First-principles data

| Compound | Space group | Case | Theory | Remark | Result | lab value |
|---|---|---|---|---|---|---|
| WO3 | P4/nmm | - | DFT-LDA | - | volume 13.5 Å³ per atom | volume 13.83 Å³/atom (diffraction) |
| Ag2Ba2CSe | P-6m2, #187 | at 1.5 GPa | GGA-PBE | doubtful | density of states within about 0.2 eV of the Fermi level 0.097 states/eV per atom | - |
| InGa5N4As2 | Cm | +3% uniaxial strain along [010] | MACE-MPA-0 (machine-learned potential) | - | volume 16.0 Å³ per atom | - |
| MoW3Se8 | Pmm2, #25 | +3% uniaxial strain along [010], other dimensions held | HSE06@PBE | - | calculated smallest direct gap 1.528 eV | - |
| Nb3Mo2N5 | R-3m, #166 | - | GGA-PBE | - | volume 10.6 Å³ per atom | - |
| CuRuTaTi | F-43m, #216 | at 6 GPa | r2SCAN meta-GGA | - | density of states within about 0.2 eV of the Fermi level 0.651 states/eV per atom; mean Fermi velocity 2.756 10⁵ m/s | - |
| NiW | P4/mmm, #123 | +1.6% biaxial strain in the (001) plane | DFT-LDA | - | lowest optical phonon at the zone centre (negative if imaginary) 178.0 cm⁻¹ | - |
| HZO (HfZrO4) | P-4m2, #115 | +3% biaxial strain in the (100) plane, other dimensions held | GGA-PBEsol | - | lowest optical phonon at the zone centre (negative if imaginary) -82.16 cm⁻¹; mean electronic relative permittivity 5.313; long-wavelength refractive index (mean over directions) 2.305 | - |
| AlGaInAs3 | Cm, #8 | - | GFN1-xTB (tight binding) | - | bulk modulus 60 GPa | - |
| Bi3AlSc2 | P-6m2, #187 | on the lattice of Sc2AlSb3 | vdW-DF-cx | - | density of states within about 0.2 eV of the Fermi level 0.293 states/eV per atom | - |
| KBTe2 | Cm, #8 | at 5 GPa | GGA-PBEsol | - | lattice constant a 11.49 Å; lattice constant b 3.453 Å; lattice constant c 6.002 Å; density 5.042 g/cm³; mean distance to the nearest neighbour 2.354 Å; mean distance from the Te site to its first shell of neighbours 2.144 Å | - |
| KPdIn | F-43m | - | GGA-PBE | - | density of states within about 0.2 eV of the Fermi level 0.533 states/eV per atom | - |
| HfSSe | P3m1 | +2.25% shear strain between [1-100] and [0001] | HSE06 hybrid DFT | - | calculated smallest direct gap 2.437 eV | - |
| CeIr5 | P6/mmm | at 5 GPa | GGA-PBEsol | - | volume 16.8 Å³ per atom | CeIr5 (P6/mmm) at ambient pressure: volume 17.43 Å³/atom (diffraction) |
| Ta5HfC3Si3 | Cm | - | SevenNet-0 (machine-learned potential) | - | formation energy -0.55 eV per atom | - |
| Mo2WTaP4 | Amm2, #38 | - | r2SCAN meta-GGA | - | longest distance from P to its first shell of neighbours 2.505 Å | - |
| ReMoSe4 | - | sheet, +0.8% uniaxial strain in its plane, at right angles to a shortest lattice vector | GGA-PBE | - | density of states within about 0.2 eV of the Fermi level 0.474 states/eV per atom; energy relative to the unstrained cell 0.376 meV/atom; uniaxial stress, positive in tension 0.626 N/m | - |
| Hf2LaKO6 | C2/m, #12 | - | MACE-MPA-0 (machine-learned potential) | - | volume 19.1 Å³ per atom | - |
| GeSi2 | P3m1, #156 | on the lattice of SnSi2 | CHGNet 0.3.0 (machine-learned potential) | - | shear modulus (Hill average) 17.66 GPa; Young's modulus (Hill average) 48.55 GPa; elastic constant C11 101.4 GPa; elastic constant C12 54.06 GPa; elastic constant C13 50.87 GPa; elastic constant C33 74.87 GPa | - |
| Zn9Co2Ca | P6/mmm, #191 | - | GGA-PBEsol | - | lattice constant a 8.334 Å; lattice constant c 2.912 Å; density 7.077 g/cm³; mean distance to the nearest neighbour 2.504 Å; shortest distance from Zn to its first shell of neighbours 2.406 Å; longest distance from Zn to its first shell of neighbours 3.117 Å | - |
| InCu2AlO4 | P-3m1, #164 | -2.4% biaxial strain in the (0001) plane, other dimensions held | GGA-PBEsol | without LO-TO splitting | highest zone-center phonon frequency 786 cm⁻¹ | - |
| In2PBr | - | sheet, +2.4% biaxial strain in its plane | HSE06@PBE | doubtful: the k-points may have missed a band edge, or a crossing of bands | ionization potential 5.92 eV | - |
| NiMnCoFe | Pmmm, #47 | -2% uniaxial strain along [100] | PET-OMat-S (machine-learned potential) | - | volume 10.7 Å³ per atom | - |
| InB2N3 | Amm2 | - | revPBE | doubtful: it includes the strain energy of another functional's geometry | formation energy -0.29 eV per atom | - |